H2FePO5 (C2/c) was studied in optPBE-vdW (remark: not the ground state), where its maximum local spin moment equals 4.043 Bohr magnetons.
MnTeMoO6 (P21212) was studied in HSE06 (remark: not the ground state), where its maximum local spin moment equals 4.591 Bohr magnetons.
A (100) slab of RbMoPO5Cl (P4/nmm) (6.5 Å thick) was studied in r2SCAN, where its maximum local spin moment equals 0.885 Bohr magnetons.
Within r2SCAN, a (11-20) slab of NaGdSe2 (R-3m) (6.2 Å thick) is found to have a maximum local spin moment of 7.020 Bohr magnetons.
Within HSEsol, Mg2CoBr6 (P-31m) is found to have a maximum local spin moment of 2.649 Bohr magnetons.
A (001) slab of Mn4CuS8 (F-43m) (9.2 Å thick) was studied in HSEsol (remark: not the ground state), where its maximum local spin moment equals 3.775 Bohr magnetons.
RbCrS2O8 (P-3) was studied in PBEsol+SOC, where its maximum local spin moment equals 2.775 Bohr magnetons and its maximum on-site orbital magnetic moment (absolute value) equals 0.040 Bohr magnetons.
β-Ni2P2O7 was studied in r2SCAN (remark: not the ground state), where its maximum local spin moment equals 1.734 Bohr magnetons.
A neutral missing Al atom (site 4 of 5) in InGaAl5P7 (R3m) (supercell of 42 atoms) was studied in LDA, where its maximum local spin moment equals 0.445 Bohr magnetons.
GdNbO4 (I41/amd) was studied in r2SCAN, where its maximum local spin moment equals 6.753 Bohr magnetons.
Within PBEsol, the neutral H interstitial in MnPt3Sb8 (R-3) (supercell of 24 atoms) (remark: not the ground state; doubtful: the result may have an error that comes from the set-up or the analysis) is found to have a maximum local spin moment of 2.768 Bohr magnetons.
YMoO3 (Pnma) was studied in HSE12s (remark: not the ground state), where its maximum local spin moment equals 1.976 Bohr magnetons.
Ba2LaCo2TaO8 (P4/mmm) was studied in HSE06, where its maximum local spin moment equals 2.619 Bohr magnetons.
Within GAM, the (11-20) surface of Cr2GaN (R3m) (4.2 Å film) (remark: doubtful: differences from other cells or methods may come from unequal k-meshes, smearings or other settings) is found to have a maximum local spin moment of 2.689 Bohr magnetons.
CoTeMoO6 (P21212) was studied in r2SCAN-L (remark: not the ground state), where its maximum local spin moment equals 2.646 Bohr magnetons. In experiments on it, the ordered moment is 3.59 μB (for Co, 2 K, powder neutron diffraction).
Within TASK, a neutral missing Li atom in high-pressure Ama2 LiBH4 (supercell of 48 atoms) is found to have a maximum local spin moment of 0.079 Bohr magnetons.
Within r2SCAN, a film, in (100) orientation, of MnPd2Ga (~8 Å thick ({110} of the parent tetragonal lattice)) is found to have a maximum local spin moment of 4.497 Bohr magnetons.
Within v2-sregTM, CuHgF5 (P-1) is found to have a maximum local spin moment of 1.011 Bohr magnetons.
Nb substituting for Al (site 2 of 2) in CaAl2O4 (P21/m) (1 in 8) was studied in PBEsol (remark: doubtful: differences from other cells or methods may come from unequal k-meshes, smearings or other settings), where its maximum local spin moment equals 0.896 Bohr magnetons.
Within HISS, a (100) film of Fe4Pd4Ni5 (about 9 Å thick (on the ordered crystal's own axes), with Pt for the outermost Fe) is found to have a maximum local spin moment of 3.501 Bohr magnetons.
Co2Te2ClBr (Pmm2) was studied in rVV10, where its maximum local spin moment equals 0.101 Bohr magnetons.
Within r2SCAN, a neutral missing Zn atom (4-fold site) in Zn2HfO4 (Imma) (supercell of 28 atoms) is found to have a maximum local spin moment of 0.496 Bohr magnetons.
Within r2SCAN, Zr9Si15Ge2C22 (P3) (near configuration) is found to have a maximum local spin moment of 0.000 Bohr magnetons.
Within HSE06, NiAgCu2 (R3m) (remark: doubtful) is found to have a maximum local spin moment of 1.095 Bohr magnetons.
Pb2CoTeO6 (C2/m) was studied in r2SCAN+rVV10, where its maximum local spin moment equals 2.629 Bohr magnetons. Experiment gives Pb2CoTeO6 (monoclinic ordered double perovskite, P21/c) an ordered moment of 2.43 μB (for Co, 5 K, neutron powder diffraction).
PuI3 (Cmcm) was studied in LDA+U, where its maximum local spin moment equals 4.897 Bohr magnetons.
Within PBEsol, Re incorporated on the Ge sublattice in β-Ge3N4 (on 1 of 18 sublattice sites) (remark: doubtful: two programs disagree under PBEsol) is found to have a maximum local spin moment of 0.405 Bohr magnetons.
Within r2SCAN, Zn incorporated on the Mo sublattice in scheelite-type CaMoO4 (I41/a) (on 1 of 4 sublattice sites) (remark: doubtful) is found to have a maximum local spin moment of 0.723 Bohr magnetons.
BaCoSeSO8 (Cm) was studied in HSE06, where its maximum local spin moment equals 2.751 Bohr magnetons and its median optical excitation energy equals 14.64 eV.
NpOS (P4/nmm) was studied in HSE12s, where its maximum local spin moment equals 2.731 Bohr magnetons.
Within HISS, a (001) slab of Fe3N2 (Pnma) (11.0 Å thick) is found to have a maximum local spin moment of 3.443 Bohr magnetons.
A (10-10) slab of Cs2ScCoBr6 (P-3m1) (6.6 Å thick) was studied in r2SCAN, where its maximum local spin moment equals 1.977 Bohr magnetons.